Calculated properties

Task: estimate the r2SCAN+rVV10 result for nickel hafnium sulfide (NiHfS2) (#160).
Answer: theoretical VBM–CBM gap 0.0 eV

Task: estimate the DFT-HSE06 result for NbMoO5(OH) (P1).
Answer: theoretical VBM–CBM gap 3.4 eV

Q: What does G0W0 with spin-orbit coupling give for LiCs2AsO4 (#36)?
A: The theoretical VBM–CBM gap is 7.3 eV.

Task: estimate the DFT-r2SCAN result for MgNH (P4/nmm).
Answer: theoretical VBM–CBM gap 2.5 eV

Task: estimate the DFT-HSE06 result for In3Mg2Sb4Cl (#119).
Answer: theoretical VBM–CBM gap 0.6 eV

Q: What does DFT-HSE06 give for lithium aluminum niobium oxide (Li3Al2Nb3O12) (#148)?
A: The theoretical VBM–CBM gap is 3.1 eV.

Task: estimate the DFT-HSE06 result for FeTeS (#198).
Answer: theoretical VBM–CBM gap 1.7 eV

Task: estimate the DFT-HSE06 result for NaBrO2 (P21/c).
Answer: theoretical VBM–CBM gap 3.6 eV

Q: What does DFT-HSE06 give for SnS2 (I41/amd)?
A: The theoretical VBM–CBM gap is 1.6 eV.
As measured, SnS2 (P-3m1) has a band gap of 2.1 eV (n-type).

Q: What does DFT-HSE06 give for R-Nb2O5?
A: The theoretical VBM–CBM gap is 3.7 eV.
Measurements on Nb2O5 (amorphous) find a band gap of 3.4 eV.

Task: estimate the r2SCAN+rVV10 result for alpha-Al11La3.
Answer: theoretical VBM–CBM gap 0.0 eV

Q: What does DFT-HSE06 give for bismuth gallium oxide (BiGaO4) (#65)?
A: The theoretical VBM–CBM gap is 0.8 eV.

Q: What does r2SCAN+rVV10 give for gallium oxide (Ga2O3) (#160)?
A: The theoretical VBM–CBM gap is 2.7 eV.
When Ga2O3 (monoclinic, C2/m) is measured, the band gap is 4.9 eV.

Task: estimate the r2SCAN+rVV10 result for KCl2F (#160).
Answer: theoretical VBM–CBM gap 3.0 eV

Task: estimate the DD-r2SCANH result for CaMgSi (F-43m).
Answer: theoretical VBM–CBM gap 1.2 eV
In experiments on CaMgSi (Pnma), the band gap is 0.26 eV (photoemission).

Task: estimate the DFT-HSE06 result for sodium thallium aluminum sulfide (Na2TlAlS4) (#82).
Answer: theoretical VBM–CBM gap 3.1 eV

Task: estimate the G0W0 with spin-orbit coupling result for cesium gold oxide (CsAuO) (#139).
Answer: theoretical VBM–CBM gap 2.8 eV

Q: What does DFT-r2SCAN give for BeCs3I4Br (#140)?
A: The theoretical VBM–CBM gap is 4.7 eV.

Q: What does DFT-HSE06 give for K2Ge2Si2O7 (#164)?
A: The theoretical VBM–CBM gap is 4.5 eV.

Task: estimate the r2SCAN+D4 result for ZnCu2Br2Cl2 (#42).
Answer: theoretical VBM–CBM gap 1.7 eV

Q: What does DFT-HSE06 give for Ge3Te2Se (P3m1)?
A: The theoretical VBM–CBM gap is 0.7 eV.

Q: What does DFT-HSE06 give for titanium tin oxide (TiSnO4) (#65)?
A: The theoretical VBM–CBM gap is 3.5 eV.

Q: What does r2SCAN+rVV10 give for intermetallic Na2BaMgBi2 (#26)?
A: The theoretical VBM–CBM gap is 0.7 eV.

Q: What does DFT-r2SCAN give for potassium magnesium hydride (K2MgH4) (#139)?
A: The theoretical VBM–CBM gap is 4.0 eV.

Task: estimate the DFT-r2SCAN result for CsAu3Ge (P4mm).
Answer: theoretical VBM–CBM gap 0.0 eV

Task: estimate the G0W0 with spin-orbit coupling result for LiSbSe2 (#164).
Answer: theoretical VBM–CBM gap 1.1 eV

Task: estimate the r2SCAN+rVV10 result for rock-salt CuI.
Answer: theoretical VBM–CBM gap 0.0 eV
As measured, CuI (F-43m) has a band gap of 3.0 eV (approximate).

Task: estimate the DFT-r2SCAN result for CoCu7Be8 (Pm-3m).
Answer: theoretical VBM–CBM gap 0.0 eV

Q: What does DFT-r2SCAN give for CdThP2O8 (#2)?
A: The theoretical VBM–CBM gap is 4.8 eV.

Task: estimate the DFT-HSE06 result for magnesium beryllium nitride (MgBe2N2) (#164).
Answer: theoretical VBM–CBM gap 5.4 eV

Task: estimate the evGW0 result for TaO5As (#62).
Answer: theoretical VBM–CBM gap 6.6 eV

Q: What does HSE06+D3 give for InSeCl (#8)?
A: The theoretical VBM–CBM gap is 2.7 eV.